1. Ba3S4I2 (C2/c): r2SCAN+rVV10 average volume per atom 33.0 Å3/atom
2. Sc2MgGa2 (P4/mbm), (001) surface: PBE surface energy σ 1.33 J/m^2
3. SrMg2Bi2 (P-3m1), H_i: r2SCAN, against HSE06's band edges EC − ED 0.80 eV, acceptor level of interstitial hydrogen above the valence-band maximum 0.26 eV, deepest defect energy level (above the VBM or below the CBM, whichever is closer) 0.26 eV
4. Na2O (Fm-3m): r2SCAN average volume per atom 13.8 Å3/atom; vs measured: volume 14.25 Å³/atom (diffraction)
5. Zr3ICl2 (C2/m): vdW-DF-cx average volume per atom 24.9 Å3/atom
6. Heusler Ni2TiGa: r2SCAN magnetic moment per atom 0.00 μB per atom
7. LaNiSb (P63/mmc): r2SCAN+rVV10 heat of formation -0.97 eV/atom
8. CaScRh2 (Fm-3m), (110) surface: PBE electron work function 3.39 eV
9. InAs grown cation-first on In4PAs3 that is strained by +1%: LDA (remark: positive if it keeps its carrier in the second material) valence band offset (VBO) -0.0440 eV, conduction band edge offset -0.130 eV
10. WPd2Pt2 (R-3m): r2SCAN (remark: the magnetic order is undecided) largest site-resolved magnetic moment 0.38 μ_B, volume magnetization μ0M 0.08 T, spin polarization ratio at the Fermi energy (absolute value) 26 %, min(E_non-FM) − EFM 0.0 meV per magnetic atom
11. ramsdellite TiO2: r2SCAN magnetic moment per atom 0.00 μB per atom
12. cubic ZnS, Li_Zn: r2SCAN, against HSE06's band edges depth of the impurity acceptor level above the top of the valence band 0.38 eV, deepest defect energy level (above the VBM or below the CBM, whichever is closer) 0.38 eV